First-principles data

Formula  Space group  System  Functional  Remark  Result  experiment
MnAl2Ge  Cmcm  -  GGA-PBEsol  -  density of states within about 0.2 eV of the Fermi energy 0.465 states/eV per atom; electron spin polarization in an energy window around E_F -42.82 %; maximum local spin moment 0.428 μ_B  -
4H(a)-TaSe2  -  -  GGA-PBEsol  -  density of states within about 0.4 eV of the Fermi energy 0.668 states/eV per atom  -
Ta3NbW4  Pmmm  Sc substituting for Ta (site 1 of 2), 8.33% Sc  r²SCAN  -  cell length a 3.228 Å; b-axis lattice constant 4.573 Å; c 9.142 Å; mean distance between the dopant and its 8 nearest neighbours 2.838 Å; ΔV/V (per-atom volumes) 0.431 %  -
Ba2HoTaO6  Fm-3m  (110) surface, 5.9 Å film  GGA-PBEsol  -  mean nearest-neighbour (NN) spacing 2.096 Å; film thickness measured between the outermost atomic centers 5.061 Å; shortest nearest-neighbor distance 1.846 Å  -
GaAlSe3  -  freestanding sheet  rMS-RPBEl  -  ionisation energy 6.13 eV  -
WMo8Pt3  P2/m  Pt_Mo^0 (site 5 of 5), 24-atom supercell  r2SCAN+SOC  -  density of states within about 0.4 eV of the Fermi energy 0.744 states/eV per atom  -
HfPt4Se9Te  P3m1  -  HISS  -  density of states within about 0.4 eV of the Fermi energy 0.062 states/eV per atom  -
AlB2-type TaB2  P6/mmm  (10-11) surface, 12.4 Å film  v2-sregTM  -  E_vac − E_F 4.44 eV  TaB2 (P6/mmm): work function 4.09 eV (298 K)
Zn2SiO4  I-42d  Pb_Zn, site fraction 1/8  HSE  -  cell length a 7.188 Å; c 6.562 Å; mean distance between the dopant and its 4 nearest neighbours 2.350 Å; ΔV/V (per-atom volumes) 5.282 %  -
RbBr  R3m  -  PET-OMAD-S+D3(BJ) (machine-learned potential)  -  bulk modulus 16 GPa  RbBr (Fm-3m): bulk modulus 13.7 GPa (295 K, average of room-temperature measurements in Landolt-Börnstein)
Cd5HgO6  C2/m  Zn_Cd (site 2 of 3), site fraction 1/15  HISS  doubtful: the average over energy may be far from the value at the Fermi level itself, and can even change the other way  density of states within about 0.4 eV of the Fermi energy 0.004 states/eV per atom  -
TaNbNi2Pt2  Pmm2  -  MS-PBEl  doubtful: it includes the strain energy of another functional's geometry  enthalpy of formation -0.53 eV atom⁻¹  -